Simulation summary

With SCC-DFTB (tight binding), we obtain for dhcp Ag (started as P63/mmc) a calculated bandgap energy of 0.0 eV. Experiment gives Ag (phase not stated) a band gap of 0 eV (a metal, no gap). With PBE0@PBE, we obtain for cristobalite-like BPO4 a calculated minimum direct band gap of 10.43 eV. With DFT (PBEsol), we obtain for hcp Lu a bulk resistivity at room temperature of 39 μΩ-cm. Experimentally, it has a resistivity of 56 μΩ cm. With PET-OMAD-S (machine-learned potential), we obtain for AlN [F-43m] a GH of 114.7 GPa, a Hill-averaged Young's modulus of 287.5 GPa, an elastic stiffness c11 of 282.9 GPa, an elastic stiffness c12 of 149.6 GPa, an elastic stiffness c44 of 165.0 GPa and a highest phonon frequency at q = 0 for the cell used in the calculation of 696.0 cm^-1. Experiment gives AlN (P63mc) a shear modulus of 130 GPa. Experiment gives AlN (hexagonal, P63mc) a Young's modulus of 350 GPa (ceramic, approximate). Calculations on cubic BAs (+2.25% biaxial strain in the (001) plane) with PBE+D3 yield a V/N of 14 A^3/atom. Experiment gives unstrained BAs (F-43m) a volume of 13.63 Å³/atom (diffraction). With DFT (PBEsol), we obtain for Föppl-structure LiO (+3% biaxial strain in the (11-20) plane) a lowest zone-center optical phonon frequency (negative if imaginary) of 97.19 cm^-1. Calculations on B11 ZrAg [P4/nmm] (at 6 GPa) with r2SCAN meta-GGA yield a ρ0λ within the basal plane of 11.65 10⁻¹⁶ Ω m² and a ρλ figure of merit for c-axis transport of 16.00 10⁻¹⁶ Ω m². With DFT (PBEsol), we obtain for B2 CoAl [Pm-3m] (+2% uniaxial strain along [001]) a D_calc of 6.297 g/cm³, a mean nearest-neighbour distance of 2.451 Å, a shortest center-to-vertex distance in the Co coordination polyhedron of 2.451 Å, a distance from cobalt to the furthest atom in its first coordination sphere of 2.451 Å and a mean ε_trans of -0.612 %. Experimentally, unstrained CoAl (Pm-3m) has a density of 6.04 g/cm³ (given as specific gravity). Calculations on zinc-blende InP [F-43m] (+1.5% uniaxial strain along [001]) with HSE06 hybrid DFT yield a calculated bandgap energy of 1.2 eV. In the lab, unstrained InP (F-43m) shows a band gap of 1.35 eV (300 K). With DFT (PBEsol), we obtain for fluorite-type In2Pt an electron-phonon mass enhancement parameter λ of 0.322 and a 300 K electron mean free path of 17.18 nm. Calculations on 3R-CaSi2 [R-3m] (at 2 GPa) with DFT (PBEsol) yield a ρλ figure of merit for c-axis transport of 34.17 10⁻¹⁶ Ω m². With MACE-MPA-0 (machine-learned potential), we obtain for Al2MoTi3N2 [P3m1, No. 156] a lowest zone-center optical phonon frequency (negative if imaginary) of 92.79 cm^-1. With GW (G0W0 from PBE), we obtain for zinc-blende Si0.5Ge0.5 [F-43m, No. 216] (-0.5% biaxial strain in the (001) plane) a calculated minimum direct band gap of 2.621 eV. With DFT (PBEsol), we obtain for defect chalcopyrite Al2HgTe4 a calculated minimum direct band gap of 1.162 eV. With r²SCAN+D4, we obtain for Ba2N [R-3m, No. 166] (+2.4% biaxial strain in the (0001) plane) a N(E) within ~0.2 eV of EF of 0.468 states/eV per atom and a mean Fermi velocity ⟨vF⟩ of 3.435 10⁵ m/s. With DFT (PBEsol), we obtain for MoWN [R3m, No. 160] a N(E) within ~0.2 eV of EF of 0.543 states/eV per atom, a mean Fermi velocity ⟨vF⟩ of 4.074 10⁵ m/s, a free-carrier plasma energy averaged over all directions of 4.695 eV, an in-plane Drude plasma frequency of 5.012 eV, an intraband plasma frequency ωp (E ∥ c) of 3.986 eV and a ρ × λ (directional average) of 10.30 10⁻¹⁶ Ω m². Calculations on vacancy-ordered double perovskite Cs2SnCl6 [Fm-3m] (+0.5% biaxial strain in the (001) plane) with DFT-LDA (remark: doubtful) yield a harmonic mean of the directional hole effective masses of 1.771 mₑ. Calculations on Cu2SrAs2 [I4/mmm, No. 139] with r2SCAN meta-GGA yield a N(E) within ~0.2 eV of EF of 0.343 states/eV per atom. Calculations on LaNaS2 [R-3m, No. 166] with revTPSS yield a calculated bandgap energy of 2.6 eV. With DFT (PBE), we obtain for Ti2Ni3S2 [R-3m, No. 166] (on the lattice of Ni3Sn2S2) a N(E) within ~0.2 eV of EF of 1.205 states/eV per atom, a spin polarization ratio near the Fermi energy of 37.72 % and a maximum local spin moment of 0.764 μ_B. With PET-MAD-S 1.6 (machine-learned potential), we obtain for Li3Sb [Fm-3m, No. 225] (+1% uniaxial strain along [111]) a ΔE vs. the undeformed cell of 0.527 meV per atom and a σ (uniaxial, tension positive) of 0.926 GPa. With GW (G0W0 from PBE), we obtain for SrPbMo2O8 [I-4] a calculated bandgap energy of 4.8 eV. With revTPSS, we obtain for chalcopyrite ZnGeP2 [I-42d] (remark: doubtful: it includes the strain energy of another functional's geometry) a formation energy of -0.2 eV/atom. Experiment gives it a formation enthalpy of -96.7 kJ/mol, or -0.251 eV/atom. Calculations on L12 Ga3Sc with DFT (PBEsol) yield a N(E) within ~0.2 eV of EF of 0.411 states/eV per atom, a GH of 44.18 GPa, a Hill-averaged Young's modulus of 112.9 GPa, an elastic stiffness c11 of 148.2 GPa, an elastic stiffness c12 of 52.62 GPa and an elastic stiffness c44 of 41.92 GPa.